formula, space group, system, theory, remark, result, observed
wolframite-type NiMoO₄, -, -, GAM, not the ground state, largest atomic spin magnetic moment 1.504 μB, "NiMoO4 (C2/m): ordered moment = 1.62 μB (for Ni, 1.5 K, neutron powder diffraction)"
TaWO4, -, "(100) film, about 8 Å thick ({001} on the underlying tetragonal axes), with Ru for the outermost Ta", r2SCAN, -, largest atomic spin magnetic moment 0.594 μB, -
LiYPo₂, R3̄m, "neutral vacancy on the Y sublattice (V_Y), 28-atom cell", r2SCAN, -, largest atomic spin magnetic moment 0.094 μB, -
Cu₃Mo₂O₉, P1̄, -, EV93, "doubtful: the moment doesn't fit the electron count, so bands are partly filled on this k-mesh", largest atomic spin magnetic moment 0.559 μB, "Cu3Mo2O9 (monoclinic P2_1/m, P21/m): ordered moment = 0.5 μB (for Cu, 1.6 K, neutron powder diffraction)"
Mn₂CoAl, F4̄3m, -, N12, -, largest atomic spin magnetic moment 2.479 μB, -
Sr₆TiO₈, Fm3̄m, "K on the Sr site (K_Sr), 1 in 12", PBEsol, -, largest atomic spin magnetic moment 0.154 μB, -
double perovskite Ca₂OsInO₆, -, -, r2SCAN, not the ground state, largest atomic spin magnetic moment 1.631 μB, -
MnBiSe₂I, C2/m, -, r2SCAN, not the ground state, largest atomic spin magnetic moment 4.582 μB, -
perovskite ScCrO₃, -, "(001) surface, 7.5 Å film", HSE06, not the ground state, largest atomic spin magnetic moment 2.572 μB, -
ε-HFeO₂, -, "(100) surface, 8.3 Å film", HSE06, -, largest atomic spin magnetic moment 4.258 μB, -
BaScIrO₆, P312, "(112̄0) surface, 10.6 Å film", r2SCAN+rVV10, -, largest atomic spin magnetic moment 1.248 μB, -
MnFe₅Al₆, Cmmm, "(010) surface, 18.2 Å film", r2SCAN, doubtful, largest atomic spin magnetic moment 3.268 μB, -
GdCuOSe, P4/nmm, "(100) surface, 5.8 Å film", PBEsol, -, largest atomic spin magnetic moment 6.835 μB, -
MgMnBi₂S₄Br₂, C2/m, "(110) surface, 11.1 Å film", PBEsol+U, not the ground state, largest atomic spin magnetic moment 4.566 μB, -
Cr2Ag2SbS6, C2/m, "(010) surface, 16.1 Å film", HISS, -, largest atomic spin magnetic moment 2.947 μB, -
CuNiO2, C2/m, "(100) surface, 7.2 Å film", r2SCAN+rVV10, doubtful, largest atomic spin magnetic moment 1.555 μB, -
WV₂O₆, P4₂/mnm, -, HSE06, -, largest atomic spin magnetic moment 1.558 μB, "ordered moment = 0.9 μB (for V, neutron powder diffraction)"
sanguite (KCuCl₃), -, -, PBEsol+D3(BJ), not the ground state, largest atomic spin magnetic moment 0.038 μB, -
TiVPtSe₆, Cm, "atomically thin sheet, 2 layers", rVV10, -, largest atomic spin magnetic moment 1.088 μB, -
InSb₂Se₃, P3̄m1, "neutral vacancy on the Sb sublattice (V_Sb) (3-fold site), 48-atom cell", MS1, -, largest atomic spin magnetic moment 0.080 μB, -
ordered PbSe₀.₂₅Te₀.₇₅, Pmmm, "neutral vacancy on the Pb sublattice (V_Pb) (site 3 of 3), 32-atom cell", HSE06, -, largest atomic spin magnetic moment 0.209 μB, -
Sr₃Ca₃As₄P₂, P6̄2m, "Ge on the P site (Ge_P), 1 in 6", DSH, -, largest atomic spin magnetic moment 0.170 μB, -
SrMgSi, Pnma, "Sc substituting for Sr, 1 in 16", HISS, -, largest atomic spin magnetic moment 0.212 μB, -
BaCuNiF6, C2, -, HSE06, -, largest atomic spin magnetic moment 1.785 μB; median ħω of optical transitions 14.95 eV, -
monoclinic MnGeO₃, -, -, PBEsol, not the ground state, largest atomic spin magnetic moment 4.244 μB, "ordered moment = 4.29 μB (for Mn, 4 K, neutron powder diffraction)"
KGeVCl₆, P312, "(112̄0) surface, 6.5 Å film", PBEsol, doubtful: the result may have an error that comes from the set-up or the analysis, largest atomic spin magnetic moment 1.672 μB, -
YMn₃Al₄O₁₂, Im3̄, "Cd on the Mn site (Cd_Mn), 1 in 6", HSE06, not the ground state, largest atomic spin magnetic moment 3.842 μB, -
Li₂MoOF₅, Cm, -, r2SCAN, "doubtful: differences from other cells or methods may come from unequal k-meshes, smearings or other settings", largest atomic spin magnetic moment 0.537 μB, -
BiCrF₆, R3̄, -, r2SCAN-L, -, largest atomic spin magnetic moment 2.770 μB, -
VAlF5, Immm, "(001) surface, 7.6 Å film", PBEsol, -, largest atomic spin magnetic moment 2.287 μB, -
In₂MnTeO₈, Cmmm, "(100) surface, 9.9 Å film", r2SCAN, -, largest atomic spin magnetic moment 2.656 μB, -
NaTl₂CrCl₆, P3̄m1, "(101̄0) surface, 11.9 Å film", PBEsol, -, largest atomic spin magnetic moment 2.711 μB, -